Computed values

- Pb3Te2Cl2 [C2/m]: r2SCAN+rVV10 shifted to the HSE06 gap refractive index at 589 nm (at 32° from c) 2.96, refractive index at 589 nm (at 16° from a) 4.12, refractive index at 589 nm (along b) 5.03
- Cl2 F1 Ge1 Tl1 [P2_1/m, #11]: r2SCAN+rVV10 shifted to the HSE06 gap refractive index at 589 nm (at 14° from a) 1.86, refractive index at 589 nm (along b) 2.01, refractive index at 589 nm (at 36° from c) 2.05
- Br6 Mn1 Na2 Pb1 [R3, #146]: r2SCAN+U+rVV10 shifted to the HSE06 gap refractive index at 589 nm (across c) 2.03, refractive index at 589 nm (along c) 2.02
- Co1 Cr1 Ga1 O4 [P4_122, #91]: r2SCAN+U shifted to the HSE06 gap refractive index at 589 nm (across c) 2.06, refractive index at 589 nm (along c) 2.07
- Ca1 F4 Zn1 [Cmc2_1, #36]: r2SCAN shifted to the HSE06 gap refractive index at 589 nm (along a) 1.49, refractive index at 589 nm (along b) 1.47, refractive index at 589 nm (along c) 1.48 [experimental value: Ca1 F4 Zn1 (I41/a): refractive index 1.465 (at 589 nm, in the basal plane), refractive index 1.455 (at 589 nm, along c)]
- Be2 F8 Pu1 Tl1 [R-3, #148]: r2SCAN shifted to the HSE06 gap refractive index at 589 nm (across c) 1.51, refractive index at 589 nm (along c) 1.52
- Cu2MgF8 [P21/c]: r2SCAN shifted to the HSE06 gap refractive index at 589 nm (along b) 1.42, refractive index at 589 nm (at 50° from a) 1.80, refractive index at 589 nm (at 31° from c) 1.83
- Cr1 F6 Ti1 [I4/mmm, #139]: r2SCAN+U shifted to the HSE06 gap refractive index at 589 nm (across c) 1.71, refractive index at 589 nm (along c) 1.73
- Ca2 Mg1 Se3 [Immm, #71]: r2SCAN shifted to the HSE06 gap refractive index at 589 nm (along a) 2.46, refractive index at 589 nm (along b) 2.46, refractive index at 589 nm (along c) 2.47
- Y2S3 [C2/m]: r2SCAN+rVV10 shifted to the HSE06 gap refractive index at 589 nm (perpendicular to the ab plane) 2.47, refractive index at 589 nm (along b) 2.50, refractive index at 589 nm (along a) 2.51 [experimental value: Y2S3 (P21/m): refractive index 2.61 (at 589 nm, only one index listed)]
- Bi1 Fe1 O3 [Pm, #6]: r2SCAN+U shifted to the HSE06 gap refractive index at 589 nm (at 37° from c) 2.34, refractive index at 589 nm (along b) 2.48, refractive index at 589 nm (at 41° from a) 2.50 [experimental value: Bi1 Fe1 O3 (rhombohedral 3m perovskite, R3c): refractive index 2.836 (film, 47 nm, at 800 nm, in the basal plane, spectroscopic ellipsometry)]
- Ba1 Te1 [P6_3/mmc, #194]: r2SCAN+rVV10 shifted to the HSE06 gap refractive index at 589 nm (across c) 2.48, refractive index at 589 nm (along c) 2.83 [experimental value: Ba1 Te1 (Fm-3m): refractive index 2.44 (at 589 nm), refractive index 2.379 (at 656 nm)]